First-principles data

Cu<sub>2</sub>InAlO<sub>4</sub> (copper indium aluminum oxide) (P-3m1, trigonal) by DFT-PBEsol -> lattice constant a 3.061 Å, lattice constant c 11.52 Å, density 5.915 g/cm³, mean distance to the nearest neighbour 1.891 Å
intermetallic FePtPdNi (Pmmm, orthorhombic) by DFT-PBEsol -> lattice constant a 3.620 Å, lattice constant b 3.787 Å, lattice constant c 3.807 Å, density 13.24 g/cm³, mean distance to the nearest neighbour 2.619 Å
Ba<sub>2</sub>TiPbO<sub>6</sub> (barium titanium lead oxide) (Amm2, orthorhombic), -1.5% uniaxial strain along [100] by DFT-PBEsol -> lattice constant a 7.996 Å, lattice constant b 5.952 Å, lattice constant c 6.030 Å, density 7.241 g/cm³, mean distance to the nearest neighbour 2.112 Å, shortest distance from Ti to its first shell of neighbours 1.823 Å
NbSiC2 (P63mc), -1.6% uniaxial strain along [11-20] by DFT-PBE -> lattice constant a 3.219 Å, lattice constant c 11.10 Å, density 4.883 g/cm³, mean distance to the nearest neighbour 1.958 Å, shortest distance from Si to its first shell of neighbours 1.913 Å, longest distance from Si to its first shell of neighbours 1.959 Å
intermetallic IrCuAl<sub>2</sub> (P6<sub>3</sub>mc, hexagonal), +1.2% uniaxial strain along [1-100] by DFT-PBEsol -> lattice constant a 4.185 Å, lattice constant c 7.714 Å, density 8.860 g/cm³, mean distance to the nearest neighbour 2.494 Å, shortest distance from Cu to its first shell of neighbours 2.551 Å, longest distance from Cu to its first shell of neighbours 2.756 Å
TaMoSe<sub>4</sub> (tantalum molybdenum selenide), nanosheet, +1.5% uniaxial strain in its plane, at right angles to a shortest lattice vector by DFT-PBE -> lattice constant a 3.393 Å, lattice constant b 5.997 Å, mean distance to the nearest neighbour 2.572 Å, height between the outermost atoms 3.339 Å, shortest distance from Se to its first shell of neighbours 2.563 Å, longest distance from Se to its first shell of neighbours 2.612 Å
intermetallic Fe<sub>5</sub>Co<sub>2</sub>Ni<sub>3</sub> (P4/mmm, tetragonal) by DFT-PBE -> lattice constant a 2.532 Å, lattice constant c 17.70 Å, density 8.390 g/cm³, mean distance to the nearest neighbour 2.515 Å
PdTa<sub>2</sub>S<sub>5</sub>Se, nanosheet, +1% uniaxial strain along a shortest lattice vector by DFT-PBEsol -> lattice constant a 3.281 Å, lattice constant b 18.11 Å, mean distance to the nearest neighbour 2.405 Å, height between the outermost atoms 3.589 Å, shortest distance from Pd to its first shell of neighbours 2.319 Å, longest distance from Pd to its first shell of neighbours 2.440 Å
PbSnPF (Amm2), at 4 GPa by DFT-PBEsol -> lattice constant a 3.739 Å, lattice constant b 3.697 Å, lattice constant c 11.89 Å, density 7.592 g/cm³, mean distance to the nearest neighbour 2.581 Å, shortest distance from P to its first shell of neighbours 2.470 Å
GaB<sub>3</sub>N<sub>2</sub>As<sub>2</sub> (P3m1, trigonal) by r2SCAN+rVV10 -> lattice constant a 3.130 Å, lattice constant c 12.64 Å, density 4.338 g/cm³, mean distance to the nearest neighbour 1.862 Å
ZnC<sub>2</sub>S<sub>4</sub> (P2<sub>1</sub>/c, monoclinic), -0.5% uniaxial strain along [001] by r2SCAN+D3(BJ) -> lattice constant a 6.288 Å, lattice constant b 6.110 Å, lattice constant c 7.541 Å, density 2.809 g/cm³, mean distance to the nearest neighbour 1.723 Å, shortest distance from S to its first shell of neighbours 1.676 Å
intermetallic GdNiAl<sub>3</sub> (Pnma, orthorhombic) by PBE+U -> lattice constant a 8.186 Å, lattice constant b 4.069 Å, lattice constant c 10.71 Å; vs experiment: a = 8.165, b = 4.069, c = 10.665 Å (orthorhombic YNiAl3-type, 300 K, Pnma setting, powder XRD, on the paper's own axes)